{"compound": "Ge3C", "space_group": "P6_3mc", "system": "(11-20) face, 5.5 Å film", "method": "DFT-PBEsol", "workfunction [eV]": 4.6}
{"compound": "In3AsSb2", "space_group": "P-3m1", "system": "(10-10) surface, 14.2 Å film", "method": "DFT-r2SCAN", "workfunction [eV]": 4.6}
{"compound": "WTe2", "space_group": "Pmn21", "system": "sheet, 2 layers", "method": "DFT (LDA)", "remark": "doubtful: the result may have an error that comes from the set-up or the analysis", "workfunction [eV]": 4.7, "measured": "WTe2 (Pmn21): work function = 4.9 eV ((001) face, laser ARPES)"}
{"compound": "Ge2SiC", "space_group": "Pmn2_1", "system": "(100) face, 4.6 Å film", "method": "DFT (LDA)", "remark": "doubtful", "workfunction [eV]": 4.9}
{"compound": "AuHf2", "system": "(110) film, about 9 Å thick, with Zn for the outermost Au", "method": "optB88-vdW", "workfunction [eV]": 3.6}
{"compound": "BiSbTe3", "system": "chlorine on the tellurium site (next to 2 Bi and 1 Sb) in a sheet, 1 in 12", "method": "DFT-PBE", "remark": "doubtful", "workfunction [eV]": 4.5}
{"compound": "TiWC2", "space_group": "R-3m", "system": "(11-20) face, 7.6 Å film", "method": "DFT-r2SCAN", "workfunction [eV]": 4.1}
{"compound": "NbP2", "space_group": "C2/m", "system": "(100) face, 3.9 Å film", "method": "DFT-r2SCAN", "workfunction [eV]": 4.2}
{"compound": "Al2CuAu", "space_group": "P2_1/m", "system": "(100) face, 18.6 Å film", "method": "RPBE", "workfunction [eV]": 4.1}
{"compound": "TiSi2", "system": "(001) film, about 9 Å thick", "method": "DFT-PBEsol", "workfunction [eV]": 3.5}
{"compound": "Cu4Co", "space_group": "C2/m", "system": "(100) face, 3.7 Å film", "method": "DFT-PBEsol", "workfunction [eV]": 4.8}
{"compound": "NbWSe4", "space_group": "Cm", "system": "sheet, 1 layer", "method": "rev-vdW-DF2", "workfunction [eV]": 5.5}
{"compound": "NiSi", "space_group": "Pmmn", "system": "(001) face, 18.7 Å film", "method": "DFT-PBE", "workfunction [eV]": 4.7, "measured": "NiSi (Pnma): work function = 4.84 eV"}
{"compound": "VSe2", "system": "arsenic on the selenium site in a sheet, 4.17% As", "method": "PW91", "remark": "doubtful", "workfunction [eV]": 5.3}
{"compound": "ZnGa2S4", "system": "In substituting for Zn in a sheet, 1 in 4", "method": "DFT (LDA)", "workfunction [eV]": 4.0}
{"compound": "ZrAl", "space_group": "P-6m2", "system": "(11-20) face, 10.8 Å film", "method": "vdW-DF", "workfunction [eV]": 2.8}
{"compound": "ordered NiGe0.5Si0.5", "system": "(010) film, about 12 Å thick (on the ordered crystal's own axes)", "method": "DFT-PBE", "workfunction [eV]": 4.4}
{"compound": "PbGaIr2", "space_group": "P-6m2", "system": "(11-20) face, 5.9 Å film", "method": "DFT-PBE", "workfunction [eV]": 4.8}
{"compound": "L12 Al3Sc", "space_group": "Pm-3m", "system": "(111) face, 9.4 Å film", "method": "DFT-PBE", "workfunction [eV]": 4.5}
{"compound": "PtZn", "system": "(001) film, about 7 Å thick", "method": "DFT-r2SCAN", "workfunction [eV]": 4.9}
{"compound": "ZnCuMgO3", "space_group": "P3m1", "system": "(11-20) face, 9.6 Å film", "method": "DFT-PBEsol", "workfunction [eV]": 4.9}
{"compound": "MoCoSi", "space_group": "Pnma", "system": "(100) surface, 12.1 Å film", "method": "revPBE", "workfunction [eV]": 4.7}
{"compound": "AgLi", "system": "(110) film, about 11 Å thick", "method": "DFT-r2SCAN", "workfunction [eV]": 3.5}
{"compound": "Mo2W", "space_group": "I4/mmm", "system": "(110) face, 8.9 Å film", "method": "DFT-PBEsol", "workfunction [eV]": 4.8}